crystal	space group	system	functional	mean atomic volume [A^3/atom]	experimental value
Pt5Al6	Immm	-	r²SCAN	15.1	-
TlIBr6	R-3m	-	SevenNet-l3i5 (machine-learned potential)	39.3	-
C3H12InN	R3m	at 3 GPa	HSE06+D3	8.5	-
Zr2LaNaO6	R3	-	PET-MAD-S 1.6 (machine-learned potential)	13.5	-
HgAgSbSe2	P21/m	-	GGA-PBEsol	27.3	-
Bi2Te3-type In2Te3	-	at 1 GPa	HSE06+D3(BJ)	28.3	In2Te3 (F-43m) at ambient pressure: volume 35.18 Å³/atom (diffraction)
GaPd2Pt	P4/mmm	-	LDA	14.1	-
WAlInO6	P-31c	-	mBEEF	11.0	-
PbBa2Br3I3	P-6	-	HSE	35.9	-
Zn3Be2S5	R3m	+1.2% uniaxial strain along [0001]	GGA-PBEsol	17.3	-
Os3MnHf2	R-3m	-	r²SCAN	16.2	-
KCaSn2O6	Cmmm	-	r²SCAN	13.2	-
InK2H5	P4/mmm	-	GGA-PBEsol	17.0	-
AlW2Nb	P4/mmm	P4/mmm order with 33% unlike pairs	r²SCAN	16.2	-
CsNa2TaSe4	I-42m	-	PET-MAD-S 1.6+D3(BJ) (machine-learned potential)	32.2	-
ordered Zr0.5Ti0.5Te2	P2/m	+2% uniaxial strain along [001]	LDA	26.5	-